Computed values

Q: What does PW91 give for InAlO3 (indium aluminum oxide) (Cm) (under uniaxial strain of -2.25% in the [001] direction, other dimensions fixed)?
A: The mean electron mass is 0.26 electron masses.

Task: estimate the DFT (r2SCAN) result for ordered Ga0.5Al0.5P (P-4m2).
Answer: volume 20 Å³ per atom

Q: What does AM05 give for NaTaN2 (sodium tantalum nitride) (R-3m) (+4.5% (0001) biaxial strain, out-of-plane dimension fixed)?
A: The calculated band gap is 1.5 eV.

Q: What does SevenNet-l3i5 (machine-learned potential) give for GeSnSi4N8 (P1)?
A: The elastic Debye temperature is 716.3 K.

As measured, unstrained SiC (3C, F-43m) has a band gap of 2.36 eV (298 K).
Task: estimate the PBE+D4 result for 3C-SiC (F-43m) (shear strain of +2.4% between the [001] and [110] directions).
Answer: calculated band gap 1.4 eV

Q: What does DFT (PBE) give for B2 IrAl (Pm-3m)?
A: The volume is 14 Å³ per atom.

Measurements on LuSe (Fm-3m) find a volume of 21.67 Å³/atom (diffraction).
Task: estimate the PET-OMAD-S (machine-learned potential) result for LuSe (lutetium selenide) (P63/mmc).
Answer: volume 22 Å³ per atom

Task: estimate the DFT (PBEsol) result for TiCrC2 (titanium chromium carbide) (R-3m) (+1% (0001) biaxial strain).
Answer: density of states within about 0.2 eV of the Fermi level 0.526 states/eV per atom, mean Fermi velocity 2.741 10⁵ m/s, energy relative to the unstrained cell 3.484 meV/atom and mean in-plane stress, positive in tension 6.107 GPa

Q: What does PET-OMat-S (machine-learned potential) give for Nb4VC2N3 (Cm) (-3% biaxial strain in the (001) plane, other dimensions held)?
A: The energy relative to the unstrained cell is 42.82 meV/atom and the mean in-plane stress, positive in tension is -22.80 GPa.

Q: What does r2SCAN+rVV10 give for Ge2InSbTe5 (R3m)?
A: The energy of formation is -0.1 eV per atom.

Q: What does PET-OMAD-S (machine-learned potential) give for Hf3NbN4 (hafnium niobium nitride) (R-3m)?
A: The lowest optical phonon at the zone centre (negative if imaginary) is 94.16 cm⁻¹.

Task: estimate the DFT (r2SCAN) result for MgCdHgSe3 (P3m1) (-0.8% biaxial strain in the (11-20) plane).
Answer: strain normal to the (11-20) plane 0.801 %